According to r²SCAN, the (11-20) surface of wurtzite cadmium telluride in P63mc (11.5 Å film) has an EA of 3.7 eV. In experiments on CdTe (cubic, F-43m), the electron affinity is 4.28 eV. At the PBE level, the (001) surface of CuAuSn in I4/mmm (12.8 Å film) shows a surface formation energy of 0.6 J/m². At the SevenNet-l3i5 (machine-learned potential) level, a neutral Ni vacancy in niccolite (nickel arsenide) (32-atom cell, Ni-rich) shows a formation energy E_f of 0.7 eV. According to PBEsol, As on the S site in Sr3Sc2Cu2O5S2 in I4/mmm (1 in 4) (remark: doubtful) has a net μ_spin per cell of 0.223 μ_B and a max. atomic spin moment m_s of 0.026 μ_B. At the r²SCAN level, the (11-20) surface of CsLuS2 in R-3m (5.9 Å film) shows an average nearest-neighbour interatomic distance of 2.830 angstrom, a film thickness measured between the outermost atomic centers of 5.102 angstrom and a shortest interatomic contact of 2.535 angstrom. According to PBEsol, Na2Zn2AsSb in P4mm has an a of 4.251 angstrom and a cell length c of 7.237 angstrom. At the LDA level, Pb substituting for In in wurtzite InN in P63mc (1 in 18) shows a substitution energy E_sub of 1.8 eV. At the PBE+D3 level, a freestanding sheet of gamma-gallium selenide in R3m (1 layer) shows a computed minimum vertical band gap of 2.163 eV. Measurements on GaSe (R3m) find a band gap of 2.3 eV (film, doped, 3 layers, 77 K, Scanning tunnelling spectroscopy). At the SevenNet-l3i5 (machine-learned potential) level, Sb6Te5Se in P3m1 (remark: doubtful: it includes the strain energy of another functional's geometry) shows a formation energy from the elements of -0.1 eV per atom. At the PBEsol level, the (001) surface of rocksalt scandium nitride (20.3 Å film) shows a work function of 3.7 eV. At the PBEsol level, the (10-10) surface of wurtzite gallium nitride (11.0 Å film) shows a computed minimum vertical band gap of 1.641 eV. In experiments on bulk GaN (P63mc), the band gap is 3.4 eV (bulk). According to MACE-MPA-0 (machine-learned potential), the (100) surface of LaNi2Ge2 in I4/mmm (6.2 Å film) has a surface formation energy of 1.2 J/m². At the HSE06 level, the (100) surface of BaCdPF in P4/nmm (8.7 Å film) shows a computed E_g of 1.8 eV. According to PBEsol, GaAl2N3 in Cmc21 has a computed minimum vertical band gap of 3.362 eV. As measured, GaAl2N3 (alloy, P63mc) has a band gap of 4.87 eV (film, optical transmittance and reflectance). According to r²SCAN, a neutral Ag antisite on the Cu site (next to 2 Ag, 7 Al and 3 Cu) in AgCu4Al5 in Cm (30-atom cell, from the pure elements) (remark: doubtful: it includes the strain energy of another functional's geometry) has a formation energy E_f of 0.7 eV. At the PBE level, a film with its surfaces parallel to the (10-10) planes of CrGeTe2 (about 11 Å thick (on the ordered crystal's own axes), with Se for the outermost Te) (remark: doubtful: the cell may not be fully relaxed) shows a work function of 4.5 eV. According to PET-OMat-S (machine-learned potential), the (010) surface of orthorhombic iron ditelluride (6.2 Å film) has a surface formation energy of 0.6 J/m². At the r²SCAN level, N on the O site in anatase-type zirconia (1 in 20) shows a computed max. energy gap near E_F of 2.187 eV and a computed highest occupied to lowest unoccupied eigenvalue gap of 1.474 eV. Experiment gives undoped ZrO2 (phase not stated) a band gap of 5.7 eV (approximate). According to PBEsol, the (10-10) surface of alpha-titanium (10.1 Å film) has a surface formation energy of 2.2 J/m². In the lab, Ti (P63/mmc) shows a mean surface energy of 1.7 J/m². According to PBE, GeSiCSn in R3m has an a of 3.723 angstrom and a cell length c of 38.04 angstrom. At the PBEsol level, the (0001) surface of Ti3S4 in P63/m (5.0 Å film) shows an average nearest-neighbour interatomic distance of 2.343 angstrom, a film thickness measured between the outermost atomic centers of 4.149 angstrom and a shortest interatomic contact of 2.305 angstrom. At the PBE+D3(BJ) level, a freestanding sheet of vanadyl arsenate (VAsO5) in Pmn21 (1 layer) shows a formation energy from the elements of -1.5 eV per atom. According to r²SCAN, the (001) surface of PdNiGe in P4/nmm (18.6 Å film) has a surface formation energy of 1.2 J/m². At the AM05 level, Sr2SeS in P4/mmm shows an enthalpy of mixing ΔH_mix from the Fm-3m end members SrS and SrSe of 13.98 meV per atom. According to MACE-MPA-0 (machine-learned potential), Ta2NbWO8 in P-1 (remark: doubtful: it relaxed to a cell whose proportions differ from the given one's by over 8%) has a cell volume per atom of 12 A^3/atom. At the PET-MAD-S 1.6+D3(BJ) (machine-learned potential) level, the (11-20) surface of norsethite BaMgC2O6 in R-3m (7.6 Å film) shows a surface formation energy of 1.1 J/m². According to BLYP, zinc-blende GaP in F-43m has a computed max. energy gap near E_F of 1.796 eV and a computed highest occupied to lowest unoccupied eigenvalue gap of 1.796 eV. Measurements on GaP (F-43m) find a band gap of 2.26 eV (300 K). According to rSCAN, the (100) surface of hafnium oxide (HfO2) in P42/nmc (10.7 Å film) has an EA of 1.8 eV. As measured, HfO2 (phase not stated) has an electron affinity of 2.7 eV. According to PBE, Ta3NbAs4P4 in Cm has an electronic DOS in a window of about ±0.4 eV centered on the Fermi energy of 0.131 states/eV per atom and an enthalpy of mixing ΔH_mix from the Cm end members NbAsP and TaAsP of 4.379 meV per atom. At the PET-OMat-S (machine-learned potential) level, Ca on the Ba site in orthorhombic barium hydride (1 in 8) shows a substitution energy E_sub of 0.2 eV. According to PBE+D3(BJ), the (010) surface of MgZn3O4 in Cm (4.9 Å film) has an EA of 4.0 eV. At the LDA level, In2Al5AsP6 in Cm (remark: doubtful) shows a CBM effective mass of 0.33 mₑ.